Simulation summary

| formula | symmetry | case | theory | remark | result | experimental value |
|---|---|---|---|---|---|---|
| ZrSnTe | #129 | - | r²SCAN | - | enthalpy of formation -0.8 eV atom⁻¹ | - |
| NaNbO2 | #194 | - | r²SCAN+rVV10, at 300 K with vibrations | - | equilibrium volume at 300 K (r2SCAN + phonons) 10.93 Å3/atom | volume 11.01 Å³/atom (diffraction) |
| KNa2ScI6 (10-17) | #146 | - | r²SCAN+rVV10 | perhaps lowered by a distortion | surface energy σ 0.2 J/m^2 | - |
| Ga2SbP | #122 | - | AFQMC on cohesion (with the RPA's size correction) | - | cohesive energy from auxiliary-field quantum Monte Carlo 3.40 eV atom⁻¹; correlation fraction of the cohesive energy (E_coh^corr/E_coh) 50.6 % | - |
| Li4Mo3O8 | #5 | - | PBEsol+DMFT at 600 K, paramagnetic | - | DMFT mass renormalization 1.55; Sommerfeld coefficient γ per formula unit from DMFT 21.3 mJ/(mol K²); largest DMFT instantaneous local moment m_inst along the spin quantisation axis 1.78 Bohr magnetons; maximum persistent local magnetic moment along one axis in the paramagnetic state (DMFT) 0.63 Bohr magnetons; paramagnetic DFT+DMFT gap 0.0 eV | - |
| AlSI | #14 | - | the RPA on formation and cohesion (on r²SCAN's orbitals) | - | formation energy in the random phase approximation -1.11 eV atom⁻¹; atomisation energy per atom within the random phase approximation (RPA) 3.49 eV atom⁻¹ | - |
| Ge | - | - | HSE | - | calculated minimum direct band gap 0.87 eV | - |
| Nd3P2Te | P-3m1 | - | r²SCAN | 4f moments left out | magnetic moment 0.0 μB per atom | - |
| beta-K2SO4-type Ba2SiO4 (011) | - | - | r²SCAN | - | surface energy σ 0.8 J/m^2 | - |
| perovskite SmNiO3 | #62 | bands: r2scan, kelvin: 600 | r²SCAN+DMFT on the frontier bands at 600 K, paramagnetic | 4f levels left out; 4f moments left out | paramagnetic gap from DMFT on the frontier bands 0.0 eV; persistent local magnetic moment along one axis in the paramagnetic state (frontier-band DMFT) 0.4 Bohr magnetons | - |
| NbV2O7 | #205 | - | r²SCAN+U | - | shear elastic modulus 34 GPa; Young's modulus of elasticity 90 GPa | - |
| Ti2V2O7 | #2 | - | r²SCAN+U | - | magnetic moment 0.0 μB per atom | - |
| BaSrMgWO6 | #216 | - | r²SCAN+U | - | enthalpy of formation -3.0 eV atom⁻¹ | - |
| Ta4BeB3 (102) | #38 | - | r²SCAN | - | surface energy σ 3.7 J/m^2 | - |
| Ge3TeSe2 | P-3m1 | - | r²SCAN+rVV10 | - | ρ_calc 5.52 g cm⁻³; energy relative to competing phases 20 meV atom⁻¹; cohesive energy 3.51 eV atom⁻¹; density of states at the Fermi level 0.08 per eV per atom | - |
| Bi3VO7 | P-1 | - | r²SCAN | - | magnetic moment 0.0 μB per atom | - |